Simulation summary

Within RPBE, the (11-20) surface of Mg2PtSi (space group P63/mmc) is found to have a hydrogen adsorption energy calculated with the RPBE functional of -0.13 eV. In experiments on Cl3La (P63/m), the optical gap is 6.53 eV (10 K, luminescence excitation spectrum). Within r²SCAN, hexagonal Cl$_{3}$La (space group P6$_{3}$/m, No. 176) is found to have a theoretical lowest direct bandgap of 4.43 eV. Within r²SCAN+rVV10, the (001) surface of LaNiBi (space group P4/nmm) (no spin) is found to have an E$_{surf}$ of 0.6 J/m^2. I$_{2}$PbTe (space group P2$_{1}$/m, No. 11) was studied in r²SCAN+rVV10, where its average volume per atom equals 47 Å3/atom. Measurements on Bi2GeTe4 (R-3m) find a volume of 29.61 Å³/atom (diffraction) and a formation enthalpy of -0.169 eV/atom. Within RPBE, Bi$_{2}$GeTe$_{4}$ (space group R$\bar{3}$m, No. 166) (compare: mixture) is found to have a GGA-RPBE atomic volume of 40.08 Å3/atom and a ΔE$_{f}$ (RPBE) of -0.191 eV per atom. Within r²SCAN, LuIrSi3 (space group I4mm) is found to have an average volume per atom of 17 Å3/atom. In the lab, NiSb (P63/mmc) shows a volume of 17.22 Å³/atom (diffraction). breithauptite (NiSb) (space group P63/mmc) was studied in r²SCAN, where its average volume per atom equals 17 Å3/atom. Be3Ga7AlI16 (space group P1) was studied in r²SCAN+rVV10, where its E$_{form}$ equals -0.5 eV per atom.